| Crystal | Symmetry | System | Method | Remark | net magnetization [μ_B/atom] | experiment |
|---|---|---|---|---|---|---|
| YMn2Co2 | I4/mmm, tetragonal | +1% biaxial strain in the (110) plane, other dimensions held | r2SCAN | doubtful | 0.00 | - |
| NpFe2Si2 | I4/mmm, tetragonal | +4.5% biaxial strain in the (001) plane | LDA | - | 0.00 | - |
| TiAu2Zn | P4/mmm, tetragonal | on the lattice of TiAu2Al | r²SCAN-L | - | 0.27 | - |
| Ti5Co4Cu | P4/mmm, tetragonal | - | v2-sregTM | - | 0.33 | - |
| Fe7RhNi2 | P3m1, trigonal | - | LDA | doubtful | 0.40 | - |
| Ni5Ge | Cmmm | - | r2SCAN | - | 0.31 | - |
| NiCrSb2 | P63/mmc, hexagonal | - | SCAN | not the ground state | 0.97 | - |
| FePtSi | P63/mmc, hexagonal | on the lattice of FeNiSi | PBEsol | - | 0.07 | - |
| BaSm2Se3 | P-3m1, trigonal | - | PBEsol | - | 1.97 | - |
| Fe3As2O8 | P-1, triclinic | - | optB88-vdW+U | - | 0.92 | - |
| Co2NiAl | Fm-3m, cubic | - | BEEF-vdW | - | 0.66 | - |
| Hf2MnCo3 | P63/mmc | - | PBEsol | not the ground state | 0.06 | - |
| Zn2EuSb2 | P-3m1, trigonal | - | PBEsol | - | 1.39 | saturation moment per atom = 1.318 μB (trigonal, single crystal, in a saturating field, 1.72 K, SQUID magnetisation) |
| TiMnTe4 | C2/m, monoclinic | - | r²SCAN+SOC | - | 0.57 | - |
| Ca2Cu2CoO2S2 | I4/mmm | - | r2SCAN | - | 0.16 | - |
| LiCrS2 | C2/m, monoclinic | at 6 GPa | mBJ | - | 0.00 | - |
| ScVO3 | Pnma, orthorhombic | - | Hartree-Fock | - | 0.40 | - |
| Gd2Mn2O7 | C2/m, monoclinic | -3.6% uniaxial strain along [100] | r2SCAN | - | 1.82 | - |
| Co7Ni2 | P-31m, trigonal | - | PBEsol+SOC | - | 1.40 | - |
| ZrWCoSi2 | I-4m2 | +1.5% biaxial strain in the (001) plane | r2SCAN | - | 0.39 | - |
| Y3TaCo8 | R3m, rhombohedral | - | PBEsol | - | 0.43 | - |
| FePdCu2 | I-4m2, tetragonal | spins up-up-down | N12 | - | 0.26 | - |
| PdCo2Pt5Ni2 | P2/m, monoclinic | - | r2SCAN | - | 0.80 | - |
| Mo3Co2Ni | P-6m2 | on the lattice of Mo3Ru2Ni | HSE06 | - | 0.59 | - |